Simulation summary

AgCuHgGeS4 (I-4)
functional: DFT (PBEsol)
formation energy per atom: -0.29 eV atom⁻¹

Cs2NiF5 (P4/mmm, no. 123)
functional: DFT (PBEsol)
formation energy per atom: -2.32 eV atom⁻¹

Ti6AgSn (P-6m2, no. 187)
functional: HSE06 hybrid DFT
remark: doubtful: it includes the strain energy of another functional's geometry
formation energy per atom: -0.07 eV atom⁻¹

RbNa4AuP2 (R-3m, no. 166)
functional: MS2
remark: doubtful: it includes the strain energy of another functional's geometry
formation energy per atom: -0.43 eV atom⁻¹

CoPt (Pmma, no. 51)
functional: TM
remark: not the ground state; doubtful: it includes the strain energy of another functional's geometry
formation energy per atom: -0.05 eV atom⁻¹
experiment: CoPt (P4/mmm): formation enthalpy = -25 kJ/mol (thermochemical compilation)

Zr2PtS3Se3 (P3m1)
functional: r2SCAN+D3(BJ)
formation energy per atom: -1.30 eV atom⁻¹

CdHg4Zn3Te8 (R3m, no. 160)
functional: r2SCAN meta-GGA
formation energy per atom: -0.36 eV atom⁻¹

ZrAlN2 (I41/amd)
functional: HSE06 hybrid DFT
formation energy per atom: -1.31 eV atom⁻¹